{"compound": "Sc4SbAs3", "space_group": "Pm-3m", "method": "DFT (PBEsol)", "density [g/cc]": 5.180, "⟨dNN⟩ [Å]": 2.763, "a-axis length [Å]": 5.526, "average nearest-neighbor distance around Sb (CN = 6) [Å]": 2.763, "average nearest-neighbor distance around As (CN = 6) [Å]": 2.763}
{"compound": "perovskite H₃LiNi", "method": "DFT (PBEsol)", "remark": "without LO-TO splitting", "highest phonon wavenumber at q = 0 (without LO–TO splitting) [cm^-1]": 1772}
{"compound": "Cs2BiOF5", "space_group": "I4mm", "method": "MACE-MPA-0 (machine-learned potential)", "remark": "doubtful: it relaxed to a cell whose proportions differ from the given one's by over 8%", "average volume per atom [Å³/atom]": 24}
{"compound": "F₂HK₃", "space_group": "Immm", "method": "SevenNet-0 (machine-learned potential)", "bulk modulus [GPa]": 27}
{"compound": "As₂BGa", "space_group": "R3m", "system": "under biaxial strain of +1% in the (101̄0) plane", "method": "DFT (LDA)", "calculated smallest direct gap [eV]": 0.317}
{"compound": "Pb₄Se₂SnTe₃", "space_group": "R3m", "method": "GFN1-xTB (tight binding)", "bulk modulus [GPa]": 99}
{"compound": "BiMg₂Rb₂Sb", "space_group": "P4mm", "method": "PET-OMat-S (machine-learned potential)", "stiffness matrix element C44 [GPa]": 9.77, "isotropic Poisson ratio (VRH)": 0.233, "polycrystalline P-wave velocity [km/s]": 2.850, "shear sound speed (polycrystalline) [km/s]": 1.682, "Debye temperature (elastic) [K]": 168.0}
{"compound": "Ba₆Se₅Te₃Zr", "space_group": "Fmm2", "method": "DFT (r2SCAN)", "reciprocal of the direction-averaged inverse hole effective mass [m_e]": 0.605}
{"compound": "GaIrRhSc", "space_group": "F4̄3m", "system": "in the unit cell of ScIrCoGa", "method": "BEEF-vdW", "lowest optical-branch frequency at the BZ center (negative for an imaginary mode) [cm^-1]": 175.5}
{"compound": "Ba₂GaSn", "space_group": "Amm2", "method": "r²SCAN+D3(BJ)", "electronic density of states near the Fermi level (within about 0.2 eV) [states/eV per atom]": 0.718, "mean carrier speed at the Fermi energy [10⁵ m/s]": 2.196}
{"compound": "Al2BiSbO8", "space_group": "Cmmm", "method": "DFT (PBEsol)", "formation energy from the elements [eV/atom]": -2.0}
{"compound": "CuNSn₂Zr", "space_group": "P4/mmm", "method": "PET-OMAD-S (machine-learned potential)", "remark": "without LO-TO splitting", "highest phonon wavenumber at q = 0 (without LO–TO splitting) [cm^-1]": 479}
{"compound": "Cs3SO4Cl", "space_group": "P-43m", "method": "hybrid DFT (HSE06)", "calculated smallest direct gap [eV]": 5.284}
{"compound": "CNZr₄", "space_group": "Cmmm", "system": "under biaxial strain of +1% in the (010) plane", "method": "PET-OMAD-S (machine-learned potential)", "lowest optical-branch frequency at the BZ center (negative for an imaginary mode) [cm^-1]": 47.59}
{"compound": "ordered SnPbS₀.₅SeTe₀.₅", "space_group": "Pmm2", "method": "rev-vdW-DF2", "remark": "doubtful: the cell and its end members may not have kept one structure", "energy of mixing ΔE_mix (reference states: Pb₄SSe₂Te and Sn₄SSe₂Te, both in space group Pmm2) [meV per atom]": 5.150}
{"compound": "15R-CSi", "system": "under 20 GPa", "measured": "CSi (P3m1) at ambient pressure: volume = 10.35 Å³/atom (diffraction)", "method": "MEAM (force field)", "average volume per atom [Å³/atom]": 10}